Task: estimate the r²SCAN+D3(BJ) result for PtTa2Te6 [C2/m, No. 12] (at 1 GPa).
Answer: volume 26 Å³ per atom

Q: What does r²SCAN give for As3Ba [C2/m, No. 12]?
A: The volume is 28 Å³ per atom.

Task: estimate the PET-MAD-S 1.6 (machine-learned potential) result for N4Nb2TaV [Pmm2, No. 25] (at 6 GPa).
Answer: volume 10 Å³ per atom

Q: What does MACE-MPA-0 (machine-learned potential) give for GeO6PbTi2 [Fm-3m, No. 225] (at 8 GPa)?
A: The volume is 12 Å³ per atom.

Q: What does r²SCAN give for BeCd5Te6 [P3m1, No. 156] (+1.2% biaxial strain in the (11-20) plane)?
A: The volume is 34 Å³ per atom.

Experimentally, Al2CuO4 (Fd-3m) at ambient pressure has a volume of 9.33 Å³/atom (diffraction).
Task: estimate the r²SCAN result for Al2CuO4 spinel (at 9 GPa).
Answer: volume 9 Å³ per atom

As measured, unstrained O4TiZn2 (P4322) has a volume of 10.81 Å³/atom (diffraction).
Task: estimate the PBEsol result for ordered inverse spinel O4TiZn2 (-1.5% biaxial strain in the (001) plane).
Answer: volume 11 Å³ per atom

Q: What does SCAN give for YAuO2 [P63/mmc] (+1.5% uniaxial strain along [11-20])?
A: The volume is 17 Å³ per atom.

Q: What does MACE-MPA-0 (machine-learned potential) give for Ni2AgAl4 [R-3m]?
A: The volume is 16 Å³ per atom.

Q: What does r²SCAN give for CaCdMo2O8 [I-4]?
A: The volume is 13 Å³ per atom.

Task: estimate the vdW-DF2 result for AgH6IrLi2 [P-3m1, No. 164] (+1% biaxial strain in the (0001) plane).
Answer: volume 12 Å³ per atom

In experiments on unstrained InO4Ta (P2/c), the volume is 11.98 Å³/atom (diffraction).
Task: estimate the PET-OMat-S (machine-learned potential) result for wolframite InO4Ta (-2% uniaxial strain along [100]).
Answer: volume 12 Å³ per atom